Calculated properties

Within CHGNet 0.3.0 (machine-learned potential), Mn2 Te4 Zn1 (space group Fd-3m) ((111) biaxial strain, ε = +1.5%) is found to have an atomic volume of 27.9 Å3/atom.
Mo3 Ti1 (space group Cmmm) was studied in GGA-PBE (remark: without LO-TO splitting), where its highest-frequency Γ mode without LO–TO splitting equals 248 cm-1.
Bi1 Cl1 Te1 (space group P6_3mc) was studied in PW91 (remark: doubtful: it includes the strain energy of another functional's geometry), where its formation energy from the elements equals -0.61 eV atom⁻¹. Experimentally, Bi1 Cl1 Te1 (P63mc) has a formation enthalpy of -165.2 kJ/mol (298 K, from decomposition vapour pressure data).
Within PW91, Ir1 Mn1 (space group P4/mmm) (remark: doubtful: the run may have ended in a false, metastable or unconverged electronic or spin state) is found to have an electronic DOS in a window of about ±0.4 eV centered on the Fermi energy of 1.030 states/eV per atom and a maximum atom-resolved spin moment of 2.256 μB.
Within PBE+U, Au1 F6 Mn1 V1 (space group P4_2nm) is found to have a maximum atom-resolved spin moment of 4.680 μB.
Co1 Ni1 Si4 (space group P4/mmm) ((001) biaxial strain, ε = +1.5%) was studied in GFN1-xTB (tight binding), where its elastic strain energy equals 2.442 meV per atom and its average of the two in-plane principal stresses (tension taken as positive) equals 2.003 GPa.
Si2 V1 (space group P6_222) (at the lattice parameters of TaSi2) was studied in LDA, where its electronic DOS in a window of about ±0.2 eV centered on the Fermi energy equals 0.625 states/eV per atom.
Within HSE06@PBE, Ag1 Cl1 In1 P1 (space group P3m1) (under biaxial strain of +4.5% in the (10-10) plane, other dimensions fixed) is found to have a calculated direct gap Eg,dir of 1.202 eV.